Q: What does GGA-PBEsol give for LiSr2NS [P4/mmm]?
A: The calculated band gap is 0.17 eV.

Task: estimate the LDA result for rhombohedral RhKSSe [R3m, rhombohedral].
Answer: hole mass (harmonic mean over directions) 1.291 m_e

Q: What does HSE06+D3 give for H₄NBr phase III (+1.5% uniaxial strain along [100], other dimensions held)?
A: The lowest optical phonon at the zone centre (negative if imaginary) is 72.35 cm⁻¹.

Q: What does MS-PBEl give for orthorhombic MgAgCa₂ [Amm2, orthorhombic]?
A: The energy of formation is -0.17 eV per atom.

Q: What does r²SCAN give for tetragonal Al₅P₄As [I-4m2, tetragonal] (remark: doubtful)?
A: The mean electron mass is 0.34 electron masses.

Task: estimate the HSEsol result for ScGe [Cmcm].
Answer: calculated band gap 0.00 eV

Task: estimate the MACE-MPA-0 (machine-learned potential) result for tetragonal Au₄ScZr₃ [I4mm, tetragonal].
Answer: shear modulus (Hill average) 39.45 GPa, Young's modulus (Hill average) 106.4 GPa, highest zone-centre vibration of the computed cell 200.7 cm⁻¹, Poisson's ratio (Hill average) 0.348, longitudinal speed of sound in a polycrystal 3.838 km/s and transverse speed of sound in a polycrystal 1.851 km/s

Q: What does r2SCAN+rVV10 give for Sc2Si2Se7 [C2/m]?
A: The mean electron mass is 0.32 electron masses.

Q: What does HSE give for tetragonal ZnMnSe₂ [P-4m2, tetragonal] (remark: not the ground state)?
A: The calculated band gap is 1.80 eV.

Task: estimate the optPBE-vdW result for tetragonal AgPt₂V [P4/mmm, tetragonal].
Answer: energy of formation -0.37 eV per atom

Task: estimate the vdW-DF-cx result for monoclinic Zr₂N₂O [C2/m, monoclinic] (remark: doubtful: it includes the strain energy of another functional's geometry).
Answer: energy of formation -2.23 eV per atom

Q: What does GGA-PBEsol give for Tl2SiCl6 [Fm-3m]?
A: The hole mass (harmonic mean over directions) is 0.789 m_e, the shear modulus (Hill average) is 9.85 GPa, the Young's modulus (Hill average) is 25.26 GPa, the elastic constant C11 is 28.42 GPa and the elastic constant C12 is 14.82 GPa.

Q: What does r2SCAN+rVV10 give for Cd2MnI5Cl [Cm]?
A: The mean distance from I to its 3 nearest neighbours is 2.954 Å and the mean distance from Cl to its 3 nearest neighbours is 2.678 Å.

In experiments on unstrained MoS2 (P63/mmc), the highest zone-centre phonon is 470 cm⁻¹ (300 K, infrared reflectivity).
Q: What does GFN1-xTB (tight binding) give for 3R-MoS₂ [R3m, rhombohedral] (+2% uniaxial strain along [1-100]) (remark: doubtful: it relaxed to a cell whose proportions differ from the given one's by over 8%; without LO-TO splitting)?
A: The top optical phonon is 399 cm⁻¹.

Task: estimate the r²SCAN result for cubic AlMoTi₂ [Fm-3m, cubic].
Answer: electron-phonon coupling constant λ 0.417 and electrons' mean free path at 300 K 4.027 nm

Task: estimate the GGA-PBEsol result for ScAg2Si2 [I4/mmm] (on the lattice of EuAg2Si2) (remark: without LO-TO splitting).
Answer: top optical phonon 483 cm⁻¹